Mg2CdBN3 [P63/mmc], on the lattice of Mg2ZnBN3; mTASK; theoretical smallest direct gap: 0.520 eV
ordered Mg0.6Zn0.4O [Immm]; SCAN+rVV10; theoretical smallest direct gap: 3.760 eV
rock-salt aluminum nitride, -3.6% biaxial strain in the (001) plane, other dimensions held; DFT (r2SCAN); theoretical smallest direct gap: 7.471 eV; vs experiment: AlN (F-43m): smallest direct gap = 5.93 eV (film, spectroscopic ellipsometry)
TiSiC2 [P-4m2], +2% uniaxial strain along [001]; HSE12s; theoretical smallest direct gap: 0.911 eV
half-Heusler VCoSn [F-43m]; DD-RSH-CAM; theoretical smallest direct gap: 1.208 eV
indium oxide [P63/mmc]; mBEEF; theoretical smallest direct gap: 1.687 eV; vs experiment: In2O3 (bixbyite, Ia-3): band gap = 2.93 eV
K3Ag3As2 [R-3m]; hybrid DFT (HSE06); theoretical smallest direct gap: 1.722 eV
MgYScHfO6 [R3], -3.6% biaxial strain in the (0001) plane; DFT (PBEsol); theoretical smallest direct gap: 4.617 eV
NaPSe2 [R-3m], on the lattice of NaAsSe2; DFT-LDA; theoretical smallest direct gap: 0.980 eV
ordered Al0.5Ga0.5OCl [Pmm2], on the lattice of AlInO2Cl2; DD-RSH-CAM; theoretical smallest direct gap: 7.489 eV
trigonal silver fulminate (AgNCO) [R-3]; vdW-DF3-opt1; theoretical smallest direct gap: 2.868 eV
RbLiZnS2 [I-4m2]; DFT-LDA; theoretical smallest direct gap: 2.284 eV
YNbN2 [P63/mmc], +4.5% biaxial strain in the (0001) plane; HISS; theoretical smallest direct gap: 1.125 eV; strain energy E_s: 82.33 meV per atom; ⟨σ_∥⟩ (tension positive): 23.03 GPa
BiTeS2 [C2]; HISS; theoretical smallest direct gap: 1.504 eV
CdSiBr6 [R-3]; hybrid DFT (HSE06); theoretical smallest direct gap: 2.204 eV
Al2NP [Pmn21], -1.5% biaxial strain in the (001) plane; evGW0@r2SCAN; theoretical smallest direct gap: 1.613 eV
NaBiSTe [R3m]; LDA (VWN); theoretical smallest direct gap: 1.325 eV
KTlO2 [P-3m1], on the lattice of KInO2; mBJ; theoretical smallest direct gap: 2.606 eV
Zr2PtS2Se4 [P3m1]; TASK; theoretical smallest direct gap: 1.338 eV
BaTiP2S8 [P-3], +1.5% biaxial strain in the (0001) plane; hybrid DFT (HSE06); theoretical smallest direct gap: 1.724 eV
LaScO2S [P4mm]; TPSSh; theoretical smallest direct gap: 4.407 eV
alpha-SrSiO3 [C2/c], +3.6% biaxial strain in the (001) plane; DD-r2SCANH; theoretical smallest direct gap: 8.432 eV
In2Al3As3Sb2 [Imm2]; DD-r2SCANH+SOC; theoretical smallest direct gap: 1.009 eV
Sc2Zr2O7 [Fd-3m]; DFT (PBEsol); theoretical smallest direct gap: 1.746 eV
Ca2NI [P63/mmc]; HISS; theoretical smallest direct gap: 4.008 eV
zinc-blende GaSb [F-43m], -1% biaxial strain in the (001) plane; M06-SX; theoretical smallest direct gap: 1.103 eV; strain energy E_s: 2.013 meV per atom; ⟨σ_∥⟩ (tension positive): -0.958 GPa; vs experiment: unstrained GaSb (zincblende, F-43m): band gap = 0.81 eV (4 K)
Fr2CuAgO4 [Amm2], +2% uniaxial strain along [100]; DD-r2SCANH; theoretical smallest direct gap: 4.076 eV
scandium oxysulfide [P-3m1], -4.5% uniaxial strain along [0001], other dimensions held; hybrid DFT (HSE06); theoretical smallest direct gap: 4.109 eV
ordered chalcopyrite zinc tin phosphide, at 1 GPa; revTPSS; theoretical smallest direct gap: 1.034 eV; vs experiment: ZnSnP2 (chalcopyrite, I-42d): band gap = 1.45 eV (300 K, direct, undoped)
ScGe2NbO8 [I-4m2], on the lattice of YGe2NbO8; DD-RSH-CAM; theoretical smallest direct gap: 5.889 eV
Sn3S2Se4 [P3m1]; HSEsol+SOC; theoretical smallest direct gap: 1.179 eV
Y2CN2O2 [P-3m1], -3% biaxial strain in the (0001) plane; hybrid DFT (HSE06); theoretical smallest direct gap: 5.367 eV